When CaSnP in P4/nmm is calculated with r2SCAN+rVV10, the heat of formation is -0.9 eV per atom.
When cubic LaTa4O12 in No. 229 is calculated with r²SCAN, the heat of formation is -3.1 eV per atom.
When monoclinic Zn3Se2S in No. 9 is calculated with HSE, the heat of formation is -0.9 eV per atom.
When monoclinic K3NaW2O8 in No. 15 is calculated with HSE, the heat of formation is -2.2 eV per atom.
We ran vdW-DF3-opt2 on trigonal Mg2Ga2S5 in No. 164 and found that its heat of formation is -1.1 eV per atom.
We ran r²SCAN on Lu4SiSe3 in I4/mmm and found that its heat of formation is -1.7 eV per atom.
When Mn4FeGe in C2/m is calculated with r²SCAN, the heat of formation is -0.1 eV per atom.
When cubic ordered Ba0.25Sr0.75O in No. 221 is calculated with HSE, the heat of formation is -2.7 eV per atom.
When tetragonal ordered CdTe0.5Se0.5 in No. 115 is calculated with r2SCAN+rVV10, the heat of formation is -0.6 eV per atom.
We ran r²SCAN on monoclinic Y2Mn2Si2C in No. 12 and found that its heat of formation is -0.7 eV per atom.
We ran r2SCAN+rVV10 on tetragonal ScTe4 in No. 124 and found that its heat of formation is -0.7 eV per atom.
We ran r²SCAN on orthorhombic Y2Pt3Ge5 in No. 72 and found that its heat of formation is -0.8 eV per atom.
When monoclinic Rb2InGe4As7 in No. 8 is calculated with r2SCAN+rVV10, the heat of formation is -0.3 eV per atom.
We ran r²SCAN on Bi3SbO7 in Cmcm and found that its heat of formation is -1.4 eV per atom.
When cubic Tm4NiIn in No. 216 is calculated with r²SCAN, the heat of formation is -0.4 eV per atom.
We ran r²SCAN on Sc2RhGa in P4/mmm and found that its heat of formation is -0.9 eV per atom.
When tetragonal GdFe2Ge2 in No. 139 is calculated with r²SCAN, the heat of formation is -0.5 eV per atom.
We ran r²SCAN on CaSnSiO5 in C2/c and found that its heat of formation is -2.8 eV per atom.
We ran r²SCAN on orthorhombic BaPd2Al in No. 59 and found that its heat of formation is -0.8 eV per atom.
We ran r²SCAN on tetragonal ZrTi2Bi in No. 131 and found that its heat of formation is -0.2 eV per atom.
We ran r²SCAN on monoclinic ZnInGeAs3 in No. 8 and found that its heat of formation is -0.3 eV per atom.
We ran r2SCANh on triclinic Mg3Fe4V6O24 in No. 2 and found that its heat of formation is -2.5 eV per atom.
When monoclinic NaAgGa2O4 in No. 4 is calculated with r²SCAN, the heat of formation is -1.7 eV per atom.
When rhombohedral Lu3Ir7B2 in No. 166 is calculated with r²SCAN, the heat of formation is -0.8 eV per atom.
When triclinic In5SnSb3Te in No. 1 is calculated with r2SCAN+rVV10, the heat of formation is -0.2 eV per atom.
When tetragonal ordered Mg0.5Cd0.5Se in No. 115 is calculated with r2SCAN+rVV10, the heat of formation is -1.1 eV per atom.
When orthorhombic Y3FeO6 in No. 36 is calculated with r2SCAN+U, the heat of formation is -3.4 eV per atom.
Measurements on Co3C (Pnma) find a formation enthalpy of 0.0434 eV/atom (298 K). We ran r²SCAN on cementite-type Co3C and found that its heat of formation is 0.2 eV per atom.
We ran r2SCAN+U on orthorhombic Cu3InO6 in No. 65 and found that its heat of formation is -0.9 eV per atom.
Experiment gives Tl2CS3 (phase not stated) a formation enthalpy of -87.9 kJ/mol (298 K). We ran HSE on monoclinic Tl2CS3 in No. 15 and found that its heat of formation is -0.1 eV per atom.
As measured, YIr (Pm-3m) has a formation enthalpy of -132 kJ/mol (powder, direct synthesis calorimetry at 1473 K). When B2 YIr in Pm-3m is calculated with r²SCAN, the heat of formation is -0.9 eV per atom.
We ran r²SCAN on rhombohedral LuZnGaO4 in No. 160 and found that its heat of formation is -2.6 eV per atom.